DFT results

As measured, ZnSnO3 (R-3) has an optical gap of 3.7 eV (at an unstated temperature, by optical absorption). ZnSnO3 (zinc metastannate) (No. 155) was studied in GW (G0W0@PBE), where its computed min. direct gap equals 2.489 eV.
Within GGA-PBE, Ba2F2ClI (No. 99) (uniaxially strained by -0.5% along [110]) is found to have a computed min. direct gap of 4.457 eV.
LiSbS2 (No. 166) (uniaxially strained by +1% along [11-20]) was studied in PBE+D2, where its computed min. direct gap equals 0.965 eV.
beta-germanium nitride (No. 176) (uniaxially strained by -0.8% along [0001]) was studied in HSE06@PBE, where its computed min. direct gap equals 3.281 eV.
Within GGA-PBEsol, SnWO5 (tin tungsten oxide) (No. 6) (shear strain of +1.5% between the [001] and [010] directions) (remark: doubtful: the cells may differ in a second way, such as a distortion that only some of them made, so their differences needn't come from the stated change) is found to have a computed min. direct gap of 1.150 eV.
Within GGA-PBEsol, Al2TaNbN4O2 (P1) (-0.8% uniaxial strain along [100]) is found to have a computed min. direct gap of 2.870 eV.
MoSSe (P63mc) (+0.8% biaxial strain in the (0001) plane) was studied in GW (G0W0@PBE) (remark: doubtful), where its computed min. direct gap equals 1.929 eV.
Measurements on unstrained SiO2 (P42/mnm) find an optical gap of 8.75 eV (single crystal, 290 K, optical absorption threshold). Within HSE06@PBE, beta-quartz silica (+2.4% biaxial strain in (10-10), no Poisson relaxation) is found to have a computed min. direct gap of 7.266 eV.
Experiment gives PbS (Fm-3m) a smallest direct gap of 0.41 eV (rocksalt, 300 K, direct). galena (lead sulfide) (No. 225) was studied in HSEsol, where its computed min. direct gap equals 0.637 eV.
Ba2InNbO6 (P4/mmm) was studied in PBE+rVV10L, where its computed min. direct gap equals 1.455 eV.
Within HSE06@PBE, Al8Se5S3 (No. 6) (+1.6% (001) biaxial strain) is found to have a computed min. direct gap of 1.786 eV.
Within r²SCAN, InB2N3 (No. 36) (-0.75% (100) biaxial strain) is found to have a computed min. direct gap of 1.556 eV.